Computed values

Measurements on Ge (diamond, Fd-3m) find a refractive index of 4 (300 K).
Task: estimate the DFT (PBEsol) result for germanium in P4₃2₁2.
Answer: onset of the high-absorption region (α ≥ 10/μm) 0.975 eV, 589 nm reflectivity 65.69 %, n(589 nm) 5.887, extinction coefficient κ (λ = 589 nm) 4.605, n(193 nm) 0.765 and extinction coefficient κ (λ = 193 nm) 2.498

Task: estimate the HSE06 hybrid DFT result for CdNi₂Br₆ in P3̄1m.
Answer: theoretical Eg 3.51 eV

Task: estimate the DFT (PBEsol) result for Hf₂V₂C₃N in R3̄m.
Answer: elastic constant C33 466.4 GPa, elastic constant C44 210.7 GPa, Poisson's ratio (Hill) 0.236, longitudinal wave speed cL in a polycrystal 7.114 km/s, vt (polycrystal) 4.184 km/s and θD from elastic constants 634.6 K

Q: What does EV93 give for Cs2SnBrCl3I2 in Cm (remark: doubtful)?
A: The orientationally averaged effective hole mass (harmonic average) is 1.286 m_0.

Q: What does HSE06 hybrid DFT give for Sr2MgSn3 in Cm?
A: The formation enthalpy is -0.51 eV per atom.

Task: estimate the r2SCAN+D3(BJ) result for C₆H₉N₃S₂ in P2₁ (remark: doubtful).
Answer: orientationally averaged effective hole mass (harmonic average) 7.995 m_0

Task: estimate the rev-vdW-DF2 result for SrGe₂P₂ in R3̄m.
Answer: electronic density of states near the Fermi level (within about 0.2 eV) 0.050 states/eV per atom

Q: What does HISS give for Rh₂Ga₂Sn in P3̄m1?
A: The electronic density of states near the Fermi level (within about 0.2 eV) is 0.310 states/eV per atom.

Q: What does HSE06+D3(BJ) give for WMo₂TiSe₈ in P3m1 (+3.6% [112̄0] uniaxial strain)?
A: The mean atomic volume is 19.7 A^3/atom.

Q: What does r2SCAN meta-GGA give for UCd₂P₂O₁₀ in C2/m?
A: The mean atomic volume is 14.3 A^3/atom.

Q: What does PET-OMat-S (machine-learned potential) give for PbSn₂ZnTe₄ in P2/m?
A: The B0 is 39 GPa.

Experiment gives PbSb2O6 (P-31m) at ambient pressure a refractive index of 2.092 (at 589 nm, in the basal plane, immersion in Cargille liquids).
Q: What does DFT (PBEsol) give for rosiaite (lead metaantimonate) (under 7.5 GPa pressure)?
A: The lowest ω_opt(Γ) (< 0 if imaginary) is 89.93 cm^-1, the orientationally averaged electronic relative permittivity εr,∞ is 4.654, the static refractive index n(0) averaged over directions is 2.157 and the optical birefringence (extraordinary minus ordinary) is -0.053.

Q: What does DFT (PBEsol) give for BaPtSi₃ in I4mm ((001)-plane biaxial strain: -1.5%)?
A: The mean atomic volume is 18.8 A^3/atom.

Task: estimate the r2SCAN meta-GGA result for Ti₄GaSn in P6̄m2.
Answer: unit-cell edge length a 4.625 Å, c-axis lattice parameter 5.554 Å, mass density 6.130 g/cm3 and average distance from each atom to its closest neighbor 2.692 Å

Q: What does PET-MAD-S 1.6 (machine-learned potential) give for Na₂TiN₂ in P3̄m1?
A: The elastic constant C44 is 18.94 GPa and the Poisson's ratio (Hill) is 0.203.

Q: What does HSE06 hybrid DFT give for Zr₃NbTa₆Si₈ in P1?
A: The theoretical Eg is 0.00 eV.

Q: What does LDA+U give for ordered K₀.₅Rb₀.₅UO₃ in Fm3̄m?
A: The magnetic moment is 0.20 Bohr magnetons per atom.

Q: What does HSE12 give for InGaSeTe in R3m?
A: The theoretical Eg is 0.50 eV.

Q: What does DFT (PBEsol) give for Ta₂Re₄Mo in C2/m?
A: The electronic density of states near the Fermi level (within about 0.2 eV) is 0.719 states/eV per atom, the VRH shear modulus G is 147.0 GPa, the Young's modulus (Voigt–Reuss–Hill average) is 382.2 GPa, the Poisson's ratio (Hill) is 0.300, the longitudinal wave speed cL in a polycrystal is 5.280 km/s and the vt (polycrystal) is 2.823 km/s.

Q: What does HSE06 hybrid DFT give for Li7Au2 in P-31m?
A: The formation enthalpy is -0.25 eV per atom.

Q: What does r2SCAN meta-GGA give for SrAl2O4 in P21 (-0.5% biaxial strain in the (100) plane) (remark: doubtful)?
A: The orientationally averaged effective hole mass (harmonic average) is 4.547 m_0.

Task: estimate the mBEEF result for Fe3Pd3Mn2 in Pmmm (+1.6% biaxial strain in the (001) plane) (remark: not the ground state).
Answer: electronic density of states near the Fermi level (within about 0.2 eV) 0.636 states/eV per atom, near-EF spin polarization -60.40 % and maximum spin magnetic moment on a single atom 4.052 Bohr magnetons

Task: estimate the DFT (PBEsol) result for ordered Mo₀.₅W₀.₅N in P6̄m2.
Answer: mean atomic volume 10.0 A^3/atom

In the lab, C12H10Cl2HgN2O4 (P-1) at ambient pressure shows a volume of 11.63 Å³/atom (298 K, diffraction).
Task: estimate the PET-MAD-S 1.6+D3(BJ) (machine-learned potential) result for C₁₂H₁₀Cl₂HgN₂O₄ in P1̄ (under 0.5 GPa pressure).
Answer: mean atomic volume 10.7 A^3/atom